ZnSe (111)B (F-43m) with a CdCl<sub>2</sub> (0001) (R-3m) overlayer, coincidence cell 2 was studied in r²SCAN+rVV10, where its interface separation energy equals 0.327 J/m², its shortest nearest-neighbour distance across the interface equals 2.40 Å and its interface dipole equals -0.770 eV.

Within r²SCAN+rVV10, R-3 Te4O9(0001) on P63/mmc MoS2(0001) is found to have an interface separation energy of 0.288 J/m², a shortest nearest-neighbour distance across the interface of 3.12 Å and an interface dipole of -0.0465 eV.

Within r2SCAN meta-GGA, the interface between Sb and Cd<sub>2</sub>SeTe (110) is found to have an interface energy of 0.548 J/m².

AlN (0001)B (P6<sub>3</sub>mc) with a Zr (0001) (P6<sub>3</sub>/mmc) overlayer, coincidence cell 4 was studied in r²SCAN+rVV10 with HSE06 band edges (remark: this method failed a lab check: a barrier's change between two metals on one substrate), where its Φ<sub>Bn</sub> equals 1.31 eV and its Φ<sub>Bp</sub> equals 4.33 eV.

Ba<sub>2</sub>ZrO<sub>4</sub> (001) (I4/mmm) with a SrF<sub>2</sub> (110) (Fm-3m) overlayer, coincidence cell 2 was studied in r²SCAN+rVV10, where its interface separation energy equals 0.527 J/m², its shortest nearest-neighbour distance across the interface equals 2.67 Å and its interface dipole equals 0.530 eV.

Within r²SCAN+rVV10 with HSE06 band edges, Pnma GeS(001) on I-42d CuBSe2(101) is found to have a band offset VBM(film) − VBM(substrate) of 0.117 eV and a band offset CBM(film) − CBM(substrate) of -0.539 eV.

Within r2SCAN meta-GGA, a-ZrO<sub>2</sub> with a Rh<sub>3</sub>Al overlayer (remark: a learned potential made the glass; this method failed a lab check: effective work function on HfO₂) is found to have an effective work function of 4.43 eV.

tellurium trioxide (TeO<sub>3</sub>) in P4<sub>2</sub>/mnm was studied in r²SCAN+rVV10, where its volume equals 11.7 Å^3/atom. Experimentally, TeO3 (R-3c) has a volume of 11.27 Å³/atom (diffraction).